DFT results

Compound; Symmetry; Case; Theory; Remark; Result; experiment
tetragonal TaAl; I4_1/amd, #141; -; r2SCAN; -; E_form -0.23 eV/atom; TaAl (phase not stated): formation enthalpy -19.2 kcal/mol, or -0.416 eV/atom (298 K)
BaCaZn2Al2; P-3m1; -; r2SCAN; -; "mass per unit volume 3.974 g/cm3; average nearest-neighbor distance 2.913 angstrom; unit cell dimension a 4.646 angstrom; lattice constant c 8.095 angstrom; average distance from the Al site to its 3 nearest neighbors 2.683 angstrom"; -
trigonal AuGeAs; P3m1, #156; -; SOGGA; -; volume 18.4 Å3/atom; -
hexagonal TaCuAl; P-62m, #189; -; PBEsol; -; volume 14.6 Å3/atom; -
hexagonal CdZrAg; P6_3/mmc, #194; -; LAK; -; density of electronic states g(E) within roughly 0.2 eV on either side of the Fermi level 0.473 states/eV per atom; -
cubic barium zirconate; -; -1% [001] uniaxial strain; optB88-vdW; -; volume 15.1 Å3/atom; unstrained BaZrO3 (Pm-3m): volume 14.73 Å³/atom (diffraction)
CsRbSeF6; P3m1; -; HSE06; without LO-TO splitting; ω_max(Γ) 556 cm⁻¹; -
Ti4Fe; I4/m; at 6 GPa; PBEsol; -; volume 14.3 Å3/atom; -
IrCo2Al2Ga; I4/mmm; -; PBEsol; -; volume 12.1 Å3/atom; -
monoclinic ordered Ba0.5Sr2.5NiO4; C2, #5; -; r2SCAN; -; calculated electronic band gap 1.15 eV; -
Ag3B; P6322; -; PBEsol; -; volume 14.9 Å3/atom; -
monoclinic MgZn5S2Se4; Cm, #8; -; r²SCAN+D3(BJ)-ATM; -; "ε_∞ (isotropic average) 5.654; directionally averaged long-wavelength refractive index 2.378"; -
orthorhombic HfVWSi6; Fmm2, #42; -; LDA; -; E_form -0.42 eV/atom; -
Lu3CuO6; P-1; +2% uniaxial strain along [100]; MACE-MPA-0 (machine-learned potential); -; "strain-induced change in total energy 2.405 meV/atom; applied uniaxial stress (σ > 0 for tension) 3.058 GPa"; -
Pt3Pd; Pm-3m; -; optB86b-vdW; -; minimum optical phonon frequency ω_min at the Γ point (imaginary modes negative) 122.8 cm⁻¹; -
orthorhombic Ge2SiN4; Imma, #74; under biaxial strain of -0.75% in the (001) plane; r2SCAN; -; "d_max from Si to its first coordination shell 1.904 angstrom; lattice strain Δd/d_0 of the (001) planes 0.606 %"; -